First-principles data

MACE-MPA-0 (machine-learned potential) run on trigonal Ba₆NiAu (P3̄1c) finished: shear modulus (Hill average) = 6.97 GPa, Young's modulus (Hill average) = 17.61 GPa, elastic constant C11 = 22.41 GPa, elastic constant C12 = 7.94 GPa, elastic constant C13 = 7.36 GPa, elastic constant C33 = 21.64 GPa
GGA-PBEsol run on BaAs2P (C2/m) finished: shear modulus (Hill average) = 23.25 GPa, Young's modulus (Hill average) = 59.09 GPa, Poisson's ratio (Hill average) = 0.271, longitudinal speed of sound in a polycrystal = 3.806 km/s, transverse speed of sound in a polycrystal = 2.133 km/s
PET-OMAD-S+D3(BJ) (machine-learned potential) run on monoclinic Ca₂ZnNAs (P2₁/m) finished: shear modulus (Hill average) = 45.21 GPa, Young's modulus (Hill average) = 111.0 GPa, Poisson's ratio (Hill average) = 0.228, longitudinal speed of sound in a polycrystal = 5.483 km/s, transverse speed of sound in a polycrystal = 3.255 km/s, elastic Debye temperature = 407.6 K
SevenNet-l3i5 (machine-learned potential) run on tetragonal ordered CdSe₀.₅Te₀.₅ (I4̄2d) finished: shear modulus (Hill average) = 12.45 GPa, Young's modulus (Hill average) = 33.58 GPa, elastic constant C11 = 46.53 GPa, elastic constant C12 = 32.20 GPa, elastic constant C13 = 32.37 GPa, elastic constant C33 = 47.04 GPa
HSE run on monoclinic Nb₂O₅ (C2/m) (remark: doubtful: a label or description may not fit the structure that was computed) finished: shear modulus (Hill average) = 25.41 GPa, Young's modulus (Hill average) = 67.59 GPa; vs experiment: Nb2O5 (P2/m): shear modulus 58.5 GPa (polycrystal, 295 K, sonic resonance), Young's modulus 154.5 GPa (polycrystal, 295 K, sonic resonance)
r²SCAN run on RbCdInBr6 (P312) finished: shear modulus (Hill average) = 5.74 GPa, Young's modulus (Hill average) = 15.19 GPa, elastic constant C11 = 31.22 GPa, elastic constant C12 = 15.70 GPa, elastic constant C13 = 10.45 GPa, elastic constant C33 = 12.57 GPa
MACE-MPA-0 (machine-learned potential) run on tetragonal La₄AlIn₃O₄ (I4mm) finished: shear modulus (Hill average) = 20.00 GPa, Young's modulus (Hill average) = 53.04 GPa, highest zone-centre vibration of the computed cell = 479.5 cm⁻¹, energy of mixing from LaInO and LaAlO in the P4/nmm structure = 1.101 meV/atom, Poisson's ratio (Hill average) = 0.326, longitudinal speed of sound in a polycrystal = 3.634 km/s
SevenNet-l3i5+D3(BJ) (machine-learned potential) run on rhombohedral SbAlO₃ (R3m) finished: shear modulus (Hill average) = 51.07 GPa, Young's modulus (Hill average) = 131.0 GPa, elastic constant C11 = 238.4 GPa, elastic constant C12 = 86.82 GPa, elastic constant C13 = 17.57 GPa, elastic constant C33 = 201.2 GPa
MACE-MPA-0 (machine-learned potential) run on monoclinic La₄SnPbO₁₀ (P2/m) finished: shear modulus (Hill average) = 54.63 GPa, Young's modulus (Hill average) = 144.1 GPa, highest zone-centre vibration of the computed cell = 524.6 cm⁻¹, energy of mixing from La2SnO5 and La2PbO5 in the Pbam structure = 1.725 meV/atom, Poisson's ratio (Hill average) = 0.319, longitudinal speed of sound in a polycrystal = 5.182 km/s
r²SCAN run on cubic CaCu₃Ge₄O₁₂ (Im3̄) finished: shear modulus (Hill average) = 139.7 GPa, Young's modulus (Hill average) = 349.6 GPa, elastic constant C11 = 429.0 GPa, elastic constant C12 = 137.3 GPa, elastic constant C44 = 135.7 GPa, largest spin moment on one atom = 0.684 μB; vs experiment: ordered moment 1.1 μB (polycrystal, for Cu, 5 K, SQUID saturation magnetization per Cu)
PET-OMat-S (machine-learned potential) run on orthorhombic Sr₃ZnIn (Cmcm) finished: shear modulus (Hill average) = 14.01 GPa, Young's modulus (Hill average) = 33.86 GPa, Poisson's ratio (Hill average) = 0.208, longitudinal speed of sound in a polycrystal = 3.083 km/s, transverse speed of sound in a polycrystal = 1.871 km/s, elastic Debye temperature = 185.1 K
GGA-PBEsol run on rhombohedral Hg₃ZnSe₂Te₂ (R3m) finished: shear modulus (Hill average) = 14.39 GPa, Young's modulus (Hill average) = 39.15 GPa, elastic constant C11 = 67.16 GPa, elastic constant C12 = 36.16 GPa, elastic constant C13 = 33.40 GPa, elastic constant C33 = 81.47 GPa
MACE-MPA-0 (machine-learned potential) run on RuO2 (P42/mnm) finished: shear modulus (Hill average) = 71.20 GPa, Young's modulus (Hill average) = 193.4 GPa, elastic constant C11 = 261.1 GPa, elastic constant C12 = 187.8 GPa, elastic constant C13 = 203.7 GPa, elastic constant C33 = 368.8 GPa
GGA-PBEsol run on tetragonal Ga₄GeSb₂Te (I4̄2m) finished: shear modulus (Hill average) = 30.32 GPa, Young's modulus (Hill average) = 75.95 GPa, elastic constant C11 = 79.25 GPa, elastic constant C12 = 37.39 GPa, elastic constant C13 = 36.75 GPa, elastic constant C33 = 80.47 GPa
MEAM (force field) run on orthorhombic Fe₂CoNi₃ (Cmmm) finished: shear modulus (Hill average) = 85.39 GPa, Young's modulus (Hill average) = 222.9 GPa, Poisson's ratio (Hill average) = 0.305, longitudinal speed of sound in a polycrystal = 6.005 km/s, transverse speed of sound in a polycrystal = 3.179 km/s, elastic Debye temperature = 470.7 K
PET-MAD-S 1.6 (machine-learned potential) run on orthorhombic TiNb₂Mo₃ (Cmm2) finished: shear modulus (Hill average) = 50.34 GPa, Young's modulus (Hill average) = 135.7 GPa, Poisson's ratio (Hill average) = 0.347, longitudinal speed of sound in a polycrystal = 4.990 km/s, transverse speed of sound in a polycrystal = 2.413 km/s, elastic Debye temperature = 315.9 K
MACE-MPA-0 (machine-learned potential) run on monoclinic Sc₅SiSeS₄ (C2/m) finished: shear modulus (Hill average) = 50.38 GPa, Young's modulus (Hill average) = 121.5 GPa, highest zone-centre vibration of the computed cell = 351.2 cm⁻¹, energy of mixing from Sc5SiSe5 and Sc5SiS5 in the C2/m structure = -2.466 meV/atom, Poisson's ratio (Hill average) = 0.206, longitudinal speed of sound in a polycrystal = 6.276 km/s
MACE-MPA-0 (machine-learned potential) run on orthorhombic Cr₉CoIr₂ (Immm) finished: shear modulus (Hill average) = 94.96 GPa, Young's modulus (Hill average) = 239.4 GPa, highest zone-centre vibration of the computed cell = 239.6 cm⁻¹, energy of mixing from Cr3Ir and Cr3Co in the Immm structure = 1.273 meV/atom, Poisson's ratio (Hill average) = 0.261, longitudinal speed of sound in a polycrystal = 5.316 km/s
PET-OMat-S (machine-learned potential) run on Fe2Co3Ni2 (R3m) finished: shear modulus (Hill average) = 63.47 GPa, Young's modulus (Hill average) = 168.3 GPa, elastic constant C11 = 287.9 GPa, elastic constant C12 = 122.1 GPa, elastic constant C13 = 77.46 GPa, elastic constant C33 = 322.5 GPa
GGA-PBEsol run on Ti4Pt3NiGe4 (P-4m2) finished: shear modulus (Hill average) = 68.72 GPa, Young's modulus (Hill average) = 181.0 GPa, elastic constant C11 = 260.9 GPa, elastic constant C12 = 92.29 GPa
PET-OMAD-S (machine-learned potential) run on cubic Zn₃CuS₄ (P4̄3m) finished: shear modulus (Hill average) = 23.64 GPa, Young's modulus (Hill average) = 64.38 GPa, energy of mixing from ZnS and CuS in the F-43m structure = 54.13 meV/atom, Poisson's ratio (Hill average) = 0.362, longitudinal speed of sound in a polycrystal = 5.023 km/s, transverse speed of sound in a polycrystal = 2.338 km/s
MACE-MPA-0 (machine-learned potential) run on trigonal Ti₂Co₃Ga (P3̄m1) finished: shear modulus (Hill average) = 67.70 GPa, Young's modulus (Hill average) = 180.1 GPa, elastic constant C11 = 296.6 GPa, elastic constant C12 = 130.7 GPa, elastic constant C13 = 107.7 GPa, elastic constant C33 = 307.0 GPa
MACE-MPA-0 (machine-learned potential) run on tetragonal Mg₂RhAu (P4/mmm) finished: shear modulus (Hill average) = 38.98 GPa, Young's modulus (Hill average) = 101.8 GPa, elastic constant C11 = 115.9 GPa, elastic constant C12 = 73.85 GPa, elastic constant C13 = 72.52 GPa, elastic constant C33 = 118.8 GPa
PET-OMat-S (machine-learned potential) run on orthorhombic MgCdZnSe₃ (Imm2) finished: shear modulus (Hill average) = 18.93 GPa, Young's modulus (Hill average) = 50.16 GPa, Poisson's ratio (Hill average) = 0.325, longitudinal speed of sound in a polycrystal = 4.005 km/s, transverse speed of sound in a polycrystal = 2.041 km/s, elastic Debye temperature = 227.7 K